First-principles data

| Crystal | Symmetry | System | Theory | Remark | Result | measured |
|---|---|---|---|---|---|---|
| vanadium diselenide | P3̄m1, #164 | ferromagnetic configuration | vdW-DF-C09 | - | density of states within about 0.4 eV of the Fermi level 0.637 states/eV per atom; spin polarisation near the Fermi level 7.45 %; largest spin moment on one atom 0.586 μB | - |
| HfTi₅Sn₂O | Cm, #8 | - | HSE06 | - | density of states within about 0.2 eV of the Fermi level 0.562 states/eV per atom | - |
| YMgAsO | P4/nmm, #129 | - | PBEsol | - | bulk modulus 75 GPa | - |
| CaAg₂S₂ | P3̄m1, #164 | under 10 GPa | HSE06 | - | theoretical smallest direct gap 2.083 eV; hole mass (harmonic mean over directions) 0.462 m_e; median energy of the optical transitions 6.868 eV | - |
| CsAlAsH | P3m1, #156 | +0.8% biaxial strain parallel to (0001) | SCAN | - | volume 25 Å³ per atom | - |
| Zn3CuO | Pm-3m | - | PET-OMat-S (machine-learned potential) | - | shear modulus (Hill average) 10.14 GPa; Young's modulus (Hill average) 29.31 GPa; elastic constant C11 99.03 GPa; elastic constant C12 85.33 GPa; elastic constant C44 13.18 GPa; Poisson's ratio (Hill average) 0.446 | - |
| orthorhombic tridymite (SiO2) | C2221 | +5.4% shear strain between [001] and [100] | PBEsol | - | energy relative to the unstrained cell 3.123 meV/atom; shear stress 1.214 GPa | - |
| antiperovskite Sr₃SnO | Pm3̄m, #221 | - | AM05 | - | reflectance at 589 nm 40.48 %; refractive index at 589 nm 3.401; extinction coefficient at 589 nm 1.867; refractive index at 193 nm 0.871; extinction coefficient at 193 nm 1.199 | - |
| TiWNi₂Al₄ | Pmm2, #25 | - | HSE06 | - | theoretical band gap 0.0 eV | - |
| SnGe₈Si₃ | P3m1, #156 | - | HSE06 | doubtful: it includes the strain energy of another functional's geometry | formation energy 0.1 eV per atom | - |
| silver arsenate | P4̄3n, #218 | under 4 GPa | HSE06 | doubtful | theoretical smallest direct gap 1.293 eV | Ag3AsO4 (P-43n) at ambient pressure: band gap 1.6 eV (powder) |
| Be₂Sn₂P₃Sb | C2, #5 | - | PBEsol | without LO-TO splitting | highest zone-center phonon 578 cm⁻¹ | - |